KMoPO$_5$Cl (P4/nmm, tetragonal) / r2SCAN / largest spin moment on one atom: 0.496 μB [experiment: KMoPO5Cl (C2/m): ordered moment 0.54 μB (for Mo, 1.5 K, neutron powder diffraction)]
CuZrF$_6$ (C2/m, monoclinic), (001) surface plane, 4.1 Å thick film / r2SCAN / largest spin moment on one atom: 0.798 μB
MgMnHfSe$_4$ (Imma, orthorhombic) / HISS / largest spin moment on one atom: 4.568 μB
NiTa2F12 (P-1), sheet, 1 layer / r2SCAN+rVV10 / largest spin moment on one atom: 1.774 μB
CuMoO$_4$-III, (001) surface plane, 11.6 Å thick film / HSE06 (remark: not the ground state; doubtful: two programs disagree under PBEsol) / largest spin moment on one atom: 0.779 μB
Li2ReI6 (P-31m) / PBEsol (remark: not the ground state) / largest spin moment on one atom: 2.506 μB
LuH$_2$O$_2$Cl (Pnma, orthorhombic), $\mathrm{P_{O}}$ (site 1 of 2), site fraction 1/16 / HSE06 (remark: doubtful: the result may have an error that comes from the set-up or the analysis) / largest spin moment on one atom: 0.106 μB
CaNi4O8 (R-3m) / TASK / largest spin moment on one atom: 1.741 μB
VGaO$_3$ (Cmcm, orthorhombic), (010) surface plane, 12.1 Å thick film / r2SCAN (remark: not the ground state) / largest spin moment on one atom: 1.717 μB
LiH2AsOF6 (Imma), neutral H vacancy, 44-atom cell / OFR2 (remark: doubtful: differences from other cells or methods may come from unequal k-meshes, smearings or other settings) / largest spin moment on one atom: 0.773 μB
Nb$_3$NiSe$_6$ (P6$_3$22, hexagonal) / HSE06 (remark: not the ground state) / largest spin moment on one atom: 1.419 μB
Mo$_4$AlS$_8$ (I$\bar{4}$m2, tetragonal), (001) surface plane, 9.7 Å thick film / r2SCAN / largest spin moment on one atom: 0.228 μB
3R delafossite YCuO$_2$, $\mathrm{Sb_{Cu}}$, site fraction 1/7 / HSE06 (remark: doubtful: the result may have an error that comes from the set-up or the analysis) / largest spin moment on one atom: 0.315 μB
FrK$_2$CrO$_4$ (I$\bar{4}$2m, tetragonal) / r2SCAN / largest spin moment on one atom: 0.810 μB
KYRuH$_6$ (F$\bar{4}$3m, cubic), neutral $\mathrm{Y_{Ru}}$, supercell size: 72 atoms / PBEsol (remark: doubtful: two programs disagree under PBEsol) / largest spin moment on one atom: 0.148 μB
K2RuBr6 (C2/m), (001) surface, 11.8 Å film / v2-sregTM / largest spin moment on one atom: 1.465 μB
MnPd$_2$Ga, thin (100)-oriented layer, ~8 Å thick ({110} of the parent tetragonal lattice) / LDA / largest spin moment on one atom: 3.969 μB
Pd$_3$V$_2$S$_8$, $\mathrm{P_{S}}$ (3-fold site) in a sheet, 3.12% P-doped / HISS / largest spin moment on one atom: 1.121 μB
MnCO3 (P2/c), (010) surface, 14.3 Å film / vdW-DF-C09 (remark: not the ground state) / largest spin moment on one atom: 4.621 μB
EuAgSeF, (101) film, about 11 Å thick / HSE12s / largest spin moment on one atom: 6.900 μB
KGdTe$_2$ (R$\bar{3}$m, rhombohedral) / DD-r2SCANH / largest spin moment on one atom: 7.078 μB
VSe$_2$ (R3m, rhombohedral) / r2SCAN-L / largest spin moment on one atom: 1.036 μB
BaReF$_6$ (R$\bar{3}$m, rhombohedral) / PBEsol+SOC / largest spin moment on one atom: 2.362 μB / largest orbital moment on one atom, in size: 0.119 μB
Ba$_3$Cr$_2$S$_6$ (R$\bar{3}$c, rhombohedral) / r2SCAN (remark: not the ground state) / largest spin moment on one atom: 2.991 μB
KFeAgF$_6$ (C2, monoclinic), (100) surface plane, 11.8 Å thick film / PBEsol (remark: doubtful: the cells may be in different spin or electronic states, so their differences needn't come from the stated change) / largest spin moment on one atom: 3.693 μB
MnPS$_3$ (C2/m, monoclinic) / r2SCAN / largest spin moment on one atom: 4.378 μB [experiment: ordered moment 4.43 μB (for Mn, by neutron diffraction)]
HMnOCl (Cmc2$_1$, orthorhombic) / LDA / largest spin moment on one atom: 4.781 μB
Ba$_2$BiTaO$_6$ (R$\bar{3}$, rhombohedral), neutral $\mathrm{Ta_{Bi}}$, supercell size: 40 atoms / r2SCAN (remark: doubtful) / largest spin moment on one atom: 0.793 μB
AgCoCl$_3$ (Cmc2$_1$, orthorhombic), nanosheet, 2L / r2SCAN+D3(BJ) (remark: not the ground state) / largest spin moment on one atom: 2.546 μB
Rh$_4$CoAl$_5$ (P4/mmm, tetragonal), (101) surface plane, 11.6 Å thick film / PBEsol / largest spin moment on one atom: 0.000 μB
SmScO3 (Pnma) / r2SCAN / largest spin moment on one atom: 4.921 μB
Ca$_3$CrN$_3$ (Cmcm, orthorhombic) / r2SCAN (remark: doubtful: differences from other cells or methods may come from unequal k-meshes, smearings or other settings) / largest spin moment on one atom: 0.779 μB